Q: What does DFT-LDA give for Ru2PS2Br (space group P21) (remark: doubtful)?
A: The average DOS within approximately ±0.4 eV of the Fermi level is 0.203 states/eV per atom.

Task: estimate the DFT (PBEsol) result for the (10-10) surface of wurtzite ZnO (space group P63mc) (8.4 Å film).
Answer: electron affinity (EA) 4.87 eV
As measured, it has an electron affinity of 4.6 eV ((10-10) face).

Q: What does DFT-LDA give for the (110) surface of CsTlClI (space group P4mm) (13.7 Å film)?
A: The electron affinity (EA) is 2.34 eV.

Task: estimate the DFT (PBE) result for Li4C2S5O (space group P1) (remark: doubtful: it includes the strain energy of another functional's geometry).
Answer: mixing energy relative to Li2CO3 and Li2CS3 in the C2/c structure 12.51 meV atom⁻¹

Q: What does HSE06@PBE give for the (010) face of RbAlO2 (rubidium aluminate) (space group Pna21) (11.9 Å thin film)?
A: The computed band gap is 4.38 eV.

Task: estimate the HSE06@PBE result for Mg4ZnO5 (space group C2/m).
Answer: computed largest gap near EF 5.479 eV and computed highest occupied to lowest unoccupied eigenvalue gap 5.479 eV

Q: What does DFT (PBE) give for the (110) surface of Ti2CN (space group P4/mmm) (4.2 Å film)?
A: The vacuum work function is 3.22 eV.

Q: What does DFT-LDA give for a 2D sheet of GeSb2Te4 (GST-124) (space group R3m) (1-layer) (remark: doubtful)?
A: The ionisation energy is 5.35 eV.

Q: What does DFT (PBEsol) give for Sn4S5Se3 (space group Cm)?
A: The formation energy per atom is -0.39 eV atom⁻¹.

Q: What does DFT-LDA give for a tantalum-for-zirconium substitution (TaZr) in cubic Laves phase ZrFe2 (x_Ta = 12.5%)?
A: The average DOS within approximately ±0.4 eV of the Fermi level is 1.224 states/eV per atom, the spin polarisation near the Fermi level is -16.37 %, the total magnetization of the cell is 19.41 μB and the maximum spin magnetic moment on a single atom is 1.399 μB.

Task: estimate the revPBE result for a neutral zirconium vacancy (VZr) in zirconium sulfocarbide MAX phase (space group P63/mmc) (simulation box of 32 atoms).
Answer: average DOS within approximately ±0.4 eV of the Fermi level 0.255 states/eV per atom

Q: What does SevenNet-0+D3(BJ) (machine-learned potential) give for LaYGeI2 (space group R3m)?
A: The mean atomic volume is 35.1 A^3/atom.